First-principles data

Task: estimate the PET-OMat-S (machine-learned potential) result for RuNiCu in P3m1, no. 156 (remark: without LO-TO splitting).
Answer: maximum zone-center phonon frequency (no LO-TO splitting) 260 cm^-1

Task: estimate the PET-OMAD-S (machine-learned potential) result for Cu3Hg3P4 in P-43m (remark: without LO-TO splitting).
Answer: maximum zone-center phonon frequency (no LO-TO splitting) 267 cm^-1

Task: estimate the PET-MAD-S 1.6 (machine-learned potential) result for In6AlP7 in R3m, no. 160 (remark: without LO-TO splitting).
Answer: maximum zone-center phonon frequency (no LO-TO splitting) 438 cm^-1

Task: estimate the rigid-ion Morse (force field) result for GeSi2O6 in C2, no. 5 (remark: without LO-TO splitting).
Answer: maximum zone-center phonon frequency (no LO-TO splitting) 1049 cm^-1

Task: estimate the MACE-MPA-0 (machine-learned potential) result for NiAg3 in P4/mmm, no. 123 (remark: without LO-TO splitting).
Answer: maximum zone-center phonon frequency (no LO-TO splitting) 178 cm^-1

Q: What does SevenNet-l3i5 (machine-learned potential) give for CsLiTa2O6 in R3m, no. 160 (remark: without LO-TO splitting)?
A: The maximum zone-center phonon frequency (no LO-TO splitting) is 863 cm^-1.

Task: estimate the r²SCAN result for a sheet of PtSe2 (+1.5% biaxial strain in its plane) (remark: without LO-TO splitting).
Answer: maximum zone-center phonon frequency (no LO-TO splitting) 229 cm^-1

Task: estimate the PBE+D3(BJ) result for InGa3Se4 in P3m1, no. 156 (-1.5% biaxial strain in the (0001) plane, other dimensions held) (remark: without LO-TO splitting).
Answer: maximum zone-center phonon frequency (no LO-TO splitting) 304 cm^-1

Experiment gives SnO2 (rutile, P42/mnm) a highest zone-centre phonon of 776 cm⁻¹ (B2g Raman).
Q: What does GGA-PBEsol give for α-PbO2-type SnO2 in Pbcn, no. 60 (remark: without LO-TO splitting)?
A: The maximum zone-center phonon frequency (no LO-TO splitting) is 713 cm^-1.

Q: What does EAM (force field) give for AlW2 in Fmmm, no. 69 (remark: doubtful: it relaxed to a cell whose proportions differ from the given one's by over 8%; without LO-TO splitting)?
A: The maximum zone-center phonon frequency (no LO-TO splitting) is 263 cm^-1.

Q: What does WC give for AlTaO4 in Cmmm (+5.4% shear strain between [100] and [001]) (remark: without LO-TO splitting)?
A: The maximum zone-center phonon frequency (no LO-TO splitting) is 849 cm^-1.

When GaAs (P63mc) is measured, the highest zone-centre phonon is 267 cm⁻¹ (nanostructure, Raman scattering at room temperature).
Task: estimate the bond-order (force field) result for wurtzite GaAs in P63mc (-0.75% uniaxial strain along [0001]) (remark: without LO-TO splitting).
Answer: maximum zone-center phonon frequency (no LO-TO splitting) 310 cm^-1